| Crystal | Space group | Case | Theory | Volume [Å3/atom] | measured |
|---|---|---|---|---|---|
| AlMnRuTa | F-43m, no. 216 | -1% isotropic strain within the (001) plane | vdW-DF-cx | 13.7 | - |
| zinc-blende tin carbide | F-43m, no. 216 | +0.8% [110] uniaxial strain | PBEsol+D3(BJ) | 15.6 | - |
| Si4Ti2VW | Pmm2, no. 25 | - | GGA-PBE | 14.5 | - |
| lithium metasilicate (Li2SiO3) | Cmc21, no. 36 | -1.2% isotropic strain within the (001) plane | PET-MAD-S 1.6+D3(BJ) (machine-learned potential) | 9.4 | unstrained Li2SiO3 (Cmc21): volume = 9.84 Å³/atom (diffraction) |
| A15 Nb3Si | - | - | GGA-PBEsol | 16.2 | Nb3Si (Pm-3m): volume = 18.79 Å³/atom (diffraction) |
| ReRu4Ir3 | P3m1 | -1% biaxial strain in the (11-20) plane | GGA-PBEsol | 13.6 | - |
| Na6Mn2O5 | P42/mnm | - | PBE+U | 16.1 | - |
| MnGe3S2Se2 | Imm2 | +1.5% biaxial strain in the (001) plane | GGA-PBE | 21.3 | - |